With PBE+U, we obtain for Sc2V3BiO9 (Cmc2_1, No. 36) a lattice constant a of 10.35 Å, a lattice constant b of 5.960 Å and a lattice constant c of 12.09 Å.

With PBEsol+D3, we obtain for Ga3BAs4 (P-43m) a volume of 20.1 Å³ per atom.

With DFT-PBE, we obtain for Bi7As3 (Cm, No. 8) (remark: doubtful) a density of states within about 0.2 eV of the Fermi level of 0.139 states/eV per atom.

With DFT (r2SCAN), we obtain for PbSb2O6 (P-31m, No. 162) ((10-10) plane strained biaxially by +2.4%, remaining dimensions unchanged) a static dielectric constant of 23.5.

With DFT (r2SCAN), we obtain for Mg2GeSiN4 (Pc, No. 7) (+4.5% [100]/[010] shear strain) a mean distance to the nearest neighbour of 1.838 Å, a shortest distance from Ge to its first shell of neighbours of 1.838 Å and a longest distance from Ge to its first shell of neighbours of 1.878 Å.

With PET-OMat-S (machine-learned potential), we obtain for Y2InN3 (I4/mmm, No. 139) a shear modulus (Hill average) of 98.13 GPa, a Young's modulus (Hill average) of 240.8 GPa, an elastic constant C11 of 282.8 GPa, an elastic constant C12 of 53.08 GPa, an elastic constant C13 of 96.23 GPa and an elastic constant C33 of 268.5 GPa.

With DFT-PBE, we obtain for HfZrNO (R3m) a volume of 12.0 Å³ per atom.

With DFT-PBEsol, we obtain for B1 MgS (+2.25% equibiaxial strain in (111)) a hole mass (harmonic mean over directions) of 0.473 m_e, an energy relative to the unstrained cell of 8.854 meV/atom and a mean in-plane stress, positive in tension of 3.526 GPa.

Calculations on Ag5PS4Cl2 (Amm2, No. 38) (+3.38% [001]/[100] shear strain) with DFT (r2SCAN) yield an energy relative to the unstrained cell of 0.840 meV/atom and a shear stress of 0.372 GPa.

Calculations on orthorhombic SiS2 (Ibam, No. 72) with PET-MAD-S 1.6+D3(BJ) (machine-learned potential) yield a volume of 24.7 Å³ per atom. Experimentally, it has a volume of 24.96 Å³/atom (diffraction).

Calculations on HfBrCl (P4/nmm, No. 129) with PET-OMat-S (machine-learned potential) yield a volume of 22.6 Å³ per atom.

Calculations on RuBi2 (Pnnm, No. 58) (at the lattice parameters of RuSb2) with DFT (r2SCAN) yield a density of states within about 0.2 eV of the Fermi level of 0.095 states/eV per atom, a shear modulus (Hill average) of 78.65 GPa, a Young's modulus (Hill average) of 205.4 GPa, a Poisson's ratio (Hill average) of 0.306, a longitudinal speed of sound in a polycrystal of 4.584 km/s and a transverse speed of sound in a polycrystal of 2.425 km/s.

With MACE-MPA-0 (machine-learned potential), we obtain for Fe3Pt2Ni3 (P4mm, No. 99) a volume of 12.7 Å³ per atom.

Calculations on GdB5C (P4mm, No. 99) with DFT-PBE yield a density of 5.556 g/cm³, a mean distance to the nearest neighbour of 1.780 Å, a lattice constant a of 4.140 Å, a lattice constant c of 3.894 Å and a mean distance from the Gd site to its 24 nearest neighbours of 2.984 Å.

Calculations on TiNb5C5 (Cm, No. 8) with PET-OMat-S (machine-learned potential) yield a shear modulus (Hill average) of 143.4 GPa and a Young's modulus (Hill average) of 355.5 GPa.

With GFN1-xTB (tight binding), we obtain for anti-CdI2-type Ti2O (P-3m1) a volume of 12.6 Å³ per atom.

With LDA (VWN), we obtain for WSnSe4 (P-6m2) a density of states within about 0.2 eV of the Fermi level of 0.315 states/eV per atom.

With DFT-PBEsol, we obtain for LaScO3 (I4/mcm) a volume of 13.0 Å³ per atom. In the lab, LaScO3 (Pnma) shows a volume of 13.31 Å³/atom (diffraction).

With DFT-PBE, we obtain for MoCoB (Pnma, No. 62) (-0.5% equibiaxial strain in (010)) a calculated band gap of 0.00 eV.

Calculations on TaW (Cmme, No. 67) with DFT-PBEsol yield a volume of 16.6 Å³ per atom.

With DFT-PBEsol, we obtain for ZnIn2Te4 (Fd-3m, No. 227) a volume of 30.6 Å³ per atom.

Calculations on Zr2V3N5 (R-3m, No. 166) with DFT (LDA) yield a density of states within about 0.2 eV of the Fermi level of 0.713 states/eV per atom.

With DFT-PBE, we obtain for SnSiGe2 (I-42d, No. 122) (uniaxially strained by +2% along [001], zero transverse strain) a lowest optical phonon at the zone centre (negative if imaginary) of 66.17 cm⁻¹.

With RPBE, we obtain for KVH3 (Pm-3m, No. 221) a largest spin moment on one atom of 2.310 μB.